- tetragonal EuInN in P4/nmm: DFT (r2SCAN) largest local moment 6.45 μB, saturation magnetisation μ_0M_s 1.35 T, absolute value of the spin polarization at E<sub>F</sub> 84 %, FM stabilisation energy against the most favourable competing order 5 meV per magnetic atom
- trigonal Mn<sub>4</sub>FeGe<sub>3</sub> in P-31m: DFT (r2SCAN) largest local moment 3.46 μB, saturation magnetisation μ_0M_s 1.58 T, absolute value of the spin polarization at E<sub>F</sub> 16 %, FM stabilisation energy against the most favourable competing order 89 meV per magnetic atom; vs expt.: Mn0.8Fe0.2Ge0.6 (alloy, P63/mcm): saturation moment per atom = 1.312 μB (Sucksmith balance)
- Ba8Sr23TiO32 in Pmmm: PBE0 (remark: the magnetic order is undecided) largest local moment 1.36 μB, saturation magnetisation μ_0M_s 0.02 T
- Ni5Ir in C2/m: DFT (r2SCAN) largest local moment 0.91 μB, saturation magnetisation μ_0M_s 0.83 T, absolute value of the spin polarization at E<sub>F</sub> 71 %, FM stabilisation energy against the most favourable competing order 54 meV per magnetic atom
- orthorhombic Sc<sub>6</sub>CoNi<sub>2</sub> in Immm: DFT (r2SCAN) largest local moment 1.36 μB, saturation magnetisation μ_0M_s 0.00 T, absolute value of the spin polarization at E<sub>F</sub> 0.00 %, FM stabilisation energy against the most favourable competing order -24 meV per magnetic atom
- hexagonal PrNi<sub>3</sub>Ge<sub>2</sub> in P6/mmm: DFT (r2SCAN) (remark: 4f moments left out) largest local moment 0.35 μB, saturation magnetisation μ_0M_s 0.15 T, absolute value of the spin polarization at E<sub>F</sub> 10 %, FM stabilisation energy against the most favourable competing order 6 meV per magnetic atom
- FeTi2O5 in Cmcm: r2SCAN+U largest local moment 3.40 μB, saturation magnetisation μ_0M_s 0.00 T, FM stabilisation energy against the most favourable competing order -13 meV per magnetic atom
- tetragonal BaCr<sub>2</sub>As<sub>2</sub> in I4/mmm: DFT (r2SCAN) largest local moment 3.17 μB, saturation magnetisation μ_0M_s 0.00 T, absolute value of the spin polarization at E<sub>F</sub> 0.00 %, FM stabilisation energy against the most favourable competing order -134 meV per magnetic atom; vs expt.: ordered moment = 1.88 μB (ThCr2Si2 type tetragonal, for Cr, 2 K, powder neutron diffraction)